Task: estimate the r²SCAN result for Th3AlC3 (P4/mmm).
Answer: calculated band-gap energy 0.00 eV

Q: What does r2SCAN+rVV10 give for Fr2KAmCl6 (Fm-3m)?
A: The K 3p orbital occupancy per atom is 6.0, the occupied K 3p band center relative to the valence band maximum is -12.32 eV, the Am 6d orbital occupancy per atom is 1.9, the Am 5f orbital occupancy per atom is 6.3, the occupied Am 5f band center relative to the valence band maximum is -0.63 eV and the Cl 3p orbital occupancy per atom is 5.6.

Task: estimate the r2SCAN+rVV10 shifted to the HSE06 gap result for C5H10N2O6 (P21).
Answer: static refractive index n(0) 1.58, clamped-ion dielectric permittivity ε(∞) 2.48, optical constant n at 589 nm 1.59, long-wavelength refractive-index anisotropy 0.170, optical birefringence at 589 nm 0.178 and Abbe number Vd 60

Q: What does r²SCAN give for Ti6IrPd (I4/mmm)?
A: The ħω_p is 3.32 eV, the Fermi-surface rms average of vF is 2.60 ×10⁵ m/s, the ρλ is 12.5 ×10⁻¹⁶ Ω m², the ħω_p,min is 2.52 eV, the largest principal plasma frequency is 3.66 eV and the ρλ along the most favorable axis is 10.5 ×10⁻¹⁶ Ω m².

Q: What does r²SCAN give for SrRh(BO3)2 (R-3)?
A: The mean Sr Bader volume is 16.7 Å^3, the mean Rh Bader volume is 10.8 Å^3, the mean B Bader volume is 1.6 Å^3 and the mean O Bader volume is 13.8 Å^3.

Task: estimate the r2SCAN+rVV10 result for C14H22Cl4N2NiO10 (P-1).
Answer: Vzz(N) -6.81 ×10²¹ V/m², EFG asymmetry (N) 0.08, magnitude of CQ(N) 3.36 MHz, N NQR frequency ν_NQR (highest line) 2.59 MHz, Vzz(Ni) -3.15 ×10²¹ V/m² and EFG asymmetry (Ni) 0.60

Q: What does r2SCAN+rVV10 give for La5AgTe4 (Immm)?
A: The Im ε_inter at ħω = 3 eV is 4.1 and the Im ε_inter at ħω = 5 eV is 9.0.

Task: estimate the r²SCAN result for Fe2RuSi (Pmmm).
Answer: formation energy per atom -0.28 eV per atom

Q: What does r2SCAN+U give for cotunnite-type manganese(II) fluoride (Pnma)?
A: The n-type DOS effective mass is 0.48 m_e, the conduction band effective density of states Nc at 300 K is 8.3e+18 cm⁻³, the energy offset of the next same-spin conduction band is 1.51 eV, the valence-band hole effective mass is 13 m_e, the mh* (DOS) is 17 m_e and the effective valence band density of states (300 K) is 1.7e+21 cm⁻³.

Task: estimate the r²SCAN result for HfNi2Cu (Pmmn).
Answer: Vzz(Hf) 5.71 ×10²¹ V/m², EFG asymmetry (Hf) 0.14, magnitude of CQ(Hf) 465 MHz, Hf NQR frequency ν_NQR (highest line) 99.5 MHz, Vzz(Ni) -0.81 ×10²¹ V/m² and EFG asymmetry (Ni) 0.73

Task: estimate the r2SCAN+U+rVV10 result for NiPt2F11 (Ibam).
Answer: logarithmic derivative of the magnetic moment with respect to volume 0.00 and bulk modulus −V(∂P/∂V) 57.7 GPa

Q: What does r²SCAN give for Mg2Ga5Al2 (P-1)?
A: The mean atomic volume is 18.8 Å^3/atom.

Task: estimate the r2SCAN+U result for NaInNpCl6 (P-31c).
Answer: average QTAIM charge of Na 0.89 e, average QTAIM charge of In 0.87 e, average QTAIM charge of Np 2.36 e and average QTAIM charge of Cl -0.69 e

Task: estimate the r2SCAN+rVV10 shifted to the HSE06 gap result for C6H10ClNO (C2/c).
Answer: refractive index at 589 nm at 15° to the c axis 1.60, refractive index for 589 nm light polarised parallel to the b-axis 1.63 and refractive index at 589 nm in a direction 27° from the a axis 1.69

Q: What does r²SCAN give for SrAgZn2 (R3m)?
A: The modulus of rigidity (G) is 19.2 GPa, the E is 50.4 GPa, the ν is 0.32, the theoretical density is 5.75 g/cc, the bulk modulus −V(∂P/∂V) is 44.2 GPa and the universal anisotropy index (5G_V/GR + KV/KR − 6) is 2.1.

Task: estimate the r2SCAN+rVV10 result for AgBiAuSe3 (P21/m).
Answer: product of resistivity and electron mean free path along the least favourable axis 35.4 ×10⁻¹⁶ Ω m²

Task: estimate the r²SCAN result for Sc4Co2CuZn (R-3m).
Answer: product of resistivity and electron mean free path along the least favourable axis 13.7 ×10⁻¹⁶ Ω m² and current spin polarisation P 55 %

Q: What does r²SCAN give for MnAg7 (Fm-3m)?
A: The minimum Ag–Ag interatomic distance is 2.90 Å and the first-neighbor distance r(Mn–Ag) is 2.90 Å.

Q: What does r²SCAN give for La2Au4GeSi3 (P-4m2)?
A: The magnitude of CQ(Ge) is 44.2 MHz and the Ge NQR frequency ν_NQR (highest line) is 7.37 MHz.

Task: estimate the GW (G₀W₀@r2SCAN) result for manganese antimonate (P-31m).
Answer: calculated minimum vertical gap between the valence and conduction bands 3.26 eV, calculated E_gap with SO coupling 3.26 eV, Z(VBM) 0.74 and Z_CBM 0.83
In experiments on MnSb2O6 (P321), the band gap is 1.78 eV (nanostructure, photoacoustic spectroscopy).

Q: What does HSE give for BiFePaO5 (C2/c)?
A: The calculated minimum vertical gap between the valence and conduction bands is 2.49 eV and the calculated E_gap with SO coupling is 2.04 eV.

Task: estimate the r²SCAN result for Sc4Ni3Ru (P4/mmm).
Answer: CIE 1976 lightness 68, a* 6, yellowness (b*) -1 and CIELAB chroma 6

Q: What does r²SCAN give for TiFe3 (Fm-3m)?
A: The mean Ti Bader volume is 9.6 Å^3 and the mean Fe Bader volume is 13.4 Å^3.

Task: estimate the r2SCAN+rVV10 result for Ba2PdBi6 (P-3m1).
Answer: first-neighbor distance r(Pd–Bi) 2.85 Å and first-neighbor distance r(Ba–Bi) 3.65 Å

Q: What does HSE give for C16H12Cl2O2 (P-1)?
A: The calculated band-gap energy is 3.89 eV.

Task: estimate the r²SCAN result for Pr2Co14Al3 (R-3m) (remark: 4f moments left out).
Answer: logarithmic derivative of the magnetic moment with respect to volume 0.78 and bulk modulus −V(∂P/∂V) 118 GPa

Q: What does r²SCAN give for Ba3Pd2Ag4 (C2/m)?
A: The ħω_p is 3.68 eV, the Fermi-surface rms average of vF is 6.52 ×10⁵ m/s, the ρλ is 24.5 ×10⁻¹⁶ Ω m², the ħω_p,min is 2.81 eV, the largest principal plasma frequency is 4.11 eV and the ρλ along the most favorable axis is 19.7 ×10⁻¹⁶ Ω m².

Q: What does r²SCAN give for Mn2CrGe (F-43m)?
A: The net magnetic moment μ is 0.93 Bohr magnetons per atom.

Task: estimate the r²SCAN result for ScHfPdAu (F-43m).
Answer: formation energy per atom -0.68 eV per atom

Q: What does r²SCAN give for La2AgAl2 (C2/m)?
A: The mean La Bader volume is 26.2 Å^3, the mean Ag Bader volume is 28.2 Å^3 and the mean Al Bader volume is 25.2 Å^3.

Task: estimate the r²SCAN result for Ba2Pd3InSn4 (P-4m2).
Answer: mean Ba Bader volume 26.7 Å^3, mean Pd Bader volume 24.6 Å^3, mean In Bader volume 24.4 Å^3 and mean Sn Bader volume 25.9 Å^3

Q: What does r²SCAN give for Sr2LaRh4Sb3 (P-4m2)?
A: The net spin magnetic moment including spin–orbit interaction is 0.59 μB per formula unit.